## B31 nickel monosilicide
DFT-PBEsol results
remark: without LO-TO splitting
highest-frequency Γ mode without LO–TO splitting: 413 1/cm
measured: NiSi (Pnma): highest zone-centre phonon = 398 cm⁻¹ (film, Raman scattering at room temperature)

## orthorhombic ordered Mn2Ga0.5Al0.5 (Cmmm), biaxial ε∥ = -3.6%, (001) plane
DFT-PBEsol results
remark: without LO-TO splitting
highest-frequency Γ mode without LO–TO splitting: 424 1/cm

## monoclinic NaAuBaTeSe (P2), uniaxial ε_[010] = -2.4%, ε⊥ = 0
DFT-PBEsol results
remark: without LO-TO splitting
highest-frequency Γ mode without LO–TO splitting: 228 1/cm

## cubic Ca3GeO5 (P-43m)
HSE12 results
remark: without LO-TO splitting
highest-frequency Γ mode without LO–TO splitting: 818 1/cm

## orthorhombic Pd3Bi (Pmmn)
PET-MAD-S 1.6 (machine-learned potential) results
remark: without LO-TO splitting
highest-frequency Γ mode without LO–TO splitting: 162 1/cm

## tetragonal Rb2CdBr4 (I4/mmm)
DFT-PBEsol results
remark: without LO-TO splitting
highest-frequency Γ mode without LO–TO splitting: 165 1/cm

## rhombohedral HgMnSe2 (R3m)
PET-OMat-S (machine-learned potential) results
remark: not the ground state; without LO-TO splitting
highest-frequency Γ mode without LO–TO splitting: 210 1/cm

## trigonal PtAuIn2 (P-3m1)
hybrid DFT (HSE06) results
remark: without LO-TO splitting
highest-frequency Γ mode without LO–TO splitting: 174 1/cm

## Li2CaI4 (C2/m)
PET-OMat-S (machine-learned potential) results
remark: without LO-TO splitting
highest-frequency Γ mode without LO–TO splitting: 296 1/cm

## rhombohedral BiGaF6 (R-3)
DFT-PBEsol results
remark: without LO-TO splitting
highest-frequency Γ mode without LO–TO splitting: 573 1/cm

## hexagonal Ti4Cd3 (P6/mmm)
DFT-PBEsol results
remark: without LO-TO splitting
highest-frequency Γ mode without LO–TO splitting: 270 1/cm

## cubic Ba2InTaO6 (barium indium tantalate) (Fm-3m)
DFT-PBEsol results
remark: without LO-TO splitting
highest-frequency Γ mode without LO–TO splitting: 812 1/cm

## tetragonal CoZn3 (I4/mmm), in the CoPt3 lattice
hybrid DFT (HSE06) results
remark: without LO-TO splitting
highest-frequency Γ mode without LO–TO splitting: 185 1/cm

## trigonal TiTaNb2C2 (P3m1)
DFT-PBEsol results
remark: without LO-TO splitting
highest-frequency Γ mode without LO–TO splitting: 653 1/cm

## tetragonal TiAl (titanium aluminide) (P4/mmm), in the MnAl lattice
DFT-PBEsol results
remark: without LO-TO splitting
highest-frequency Γ mode without LO–TO splitting: 452 1/cm

## monoclinic Ba2CN2Br2 (C2/m)
PET-MAD-S 1.6+D3(BJ) (machine-learned potential) results
remark: without LO-TO splitting
highest-frequency Γ mode without LO–TO splitting: 1937 1/cm

## tetragonal Au2AgZn (P4/mmm), at a pressure of 16 GPa
hybrid DFT (HSE06) results
remark: without LO-TO splitting
highest-frequency Γ mode without LO–TO splitting: 211 1/cm

## monoclinic Ba2LaNbO6 (C2/m), +2% axial strain in the [010] direction
DFT (r2SCAN) results
remark: without LO-TO splitting
highest-frequency Γ mode without LO–TO splitting: 758 1/cm

## monoclinic Pb2Ti3O8 (C2/m), biaxial ε∥ = +1.5%, (010) plane
DFT (r2SCAN) results
remark: without LO-TO splitting
highest-frequency Γ mode without LO–TO splitting: 678 1/cm

## tetragonal diplatinum silicide, biaxial ε∥ = +2.4%, (100) plane
AM05 results
remark: without LO-TO splitting
highest-frequency Γ mode without LO–TO splitting: 338 1/cm

## orthorhombic Ti2VSi2Ge (Cmmm)
DFT-PBEsol results
remark: without LO-TO splitting
highest-frequency Γ mode without LO–TO splitting: 391 1/cm

## tetragonal ordered AgI0.75Br0.25 (I-42m)
DFT-PBEsol results
remark: without LO-TO splitting
highest-frequency Γ mode without LO–TO splitting: 132 1/cm

## tetragonal AgCu (P4/mmm)
EAM (force field) results
remark: without LO-TO splitting
highest-frequency Γ mode without LO–TO splitting: 208 1/cm

## hexagonal close-packed titanium, -0.5% axial strain in the [11-20] direction
DFT-PBEsol results
remark: without LO-TO splitting
highest-frequency Γ mode without LO–TO splitting: 191 1/cm

## hexagonal ZrS2 (zirconium disulfide) (P6_3mc)
rVV10 results
remark: without LO-TO splitting
highest-frequency Γ mode without LO–TO splitting: 332 1/cm
measured: ZrS2 (1T trigonal, P-3m1): highest zone-centre phonon = 334 cm⁻¹ (300 K, micro-Raman spectroscopy)

## TiNb (Pm-3m)
DFT-PBEsol results
remark: without LO-TO splitting
highest-frequency Γ mode without LO–TO splitting: 219 1/cm

## orthorhombic Al4NP3 (Amm2)
PET-OMAD-S (machine-learned potential) results
remark: without LO-TO splitting
highest-frequency Γ mode without LO–TO splitting: 551 1/cm

## monoclinic BaV2O6 (barium metavanadate) (C2/m)
PET-OMat-S (machine-learned potential) results
remark: without LO-TO splitting
highest-frequency Γ mode without LO–TO splitting: 951 1/cm

## tetragonal VMn2 (I4/mmm)
PET-OMat-S (machine-learned potential) results
remark: without LO-TO splitting
highest-frequency Γ mode without LO–TO splitting: 313 1/cm

## cubic MnRu2Bi (Fm-3m), in the MnRu2Sb lattice
hybrid DFT (HSE06) results
remark: without LO-TO splitting
highest-frequency Γ mode without LO–TO splitting: 248 1/cm

## monoclinic Ta2Li (P2_1/m), at a pressure of 5 GPa
DFT (r2SCAN) results
remark: without LO-TO splitting
highest-frequency Γ mode without LO–TO splitting: 436 1/cm

## Hg2GeSiAs4 (I-4), +2% uniaxial strain along [001], other dimensions held
SOGGA results
remark: without LO-TO splitting
highest-frequency Γ mode without LO–TO splitting: 359 1/cm